Calculated properties

magnesium indium telluride (I-42m) | r2SCAN+rVV10 | theoretical density: 5.17 g/cc | decomposition energy ΔE_d (compound minus competing phases): -7 meV/atom | cohesive energy of the solid: 3.05 eV per atom [experiment: density 5.39 g/cm³ (β-Cu2HgI4 type)]
AcBN2 (Cmc21) | HSE06 | calculated lowest direct bandgap: 3.28 eV
intermetallic Os2BeAl (Fm-3m) | r2SCAN | theoretical density: 14.04 g/cc | decomposition energy ΔE_d (compound minus competing phases): 250 meV/atom | cohesive energy of the solid: 6.04 eV per atom | Fermi-level density of states: 0.72 per eV per atom
RbCaICl2 (Cmcm) | r2SCAN | average volume per atom: 34.0 Å³ per atom
CsAu(IO3)4 (P1) | at 0 K, r2SCAN | largest linear electro-optic coefficient at constant strain: 12.44 pm/V | max. n³r^S: 93.0 pm/V | clamped n³r/ε in the optimal direction (ε parallel to the applied field): 11.93 pm/V
BiSeBr (Pnma) | r2SCAN+rVV10 | formation enthalpy: -0.63 eV per atom
divanadium carbide (Pnnm) | r2SCAN | magnetic moment: 0.00 μB/atom
K3CuO (potassium copper oxide) (Pm-3m) | HSE06 | calculated lowest direct bandgap: 1.56 eV
intermetallic LuMo2Ga4 (I4/mmm) | r2SCAN | formation enthalpy: -0.38 eV per atom
CsMnSb (cesium manganese antimonide) (P4/nmm) | r2SCAN+rVV10, averaged at 300 K | average effective mass of holes: 0.85 m₀
Ta2NbAlB8 (tantalum niobium aluminum boride) (P6/mmm) | r2SCAN | planar-surface α_s: 36 % | localized surface plasmon resonance quality factor −ε_1/ε_2 at 532 nm: 0.14 | reflectance at 532 nm: 54 % | luminous transmittance in daylight (10 nm film): 24 %
ZrTiH2 (Pmmm) | r2SCAN | average volume per atom: 11.5 Å³ per atom
HfSeS2 (P21/m) | r2SCAN+D4 | electron band mass: 0.37 m₀
bismuth sulfobromide (C2/m) | r2SCAN+rVV10 (remark: without LO-TO splitting) | highest Γ-point phonon frequency: 288 cm⁻¹ [experiment: BiSBr (Pnma): highest zone-centre phonon 287 cm⁻¹ (at room temperature, by Raman spectroscopy, on crystals)]
calcium titanate (R-3) | r2SCAN | theoretical density: 3.73 g/cc | decomposition energy ΔE_d (compound minus competing phases): 49 meV/atom | cohesive energy of the solid: 6.46 eV per atom [experiment: CaTiO3 (Pnma): density 4 g/cm³]
ScPdAs (scandium palladium arsenide) (F-43m) | r2SCAN | high-frequency relative permittivity: 16.41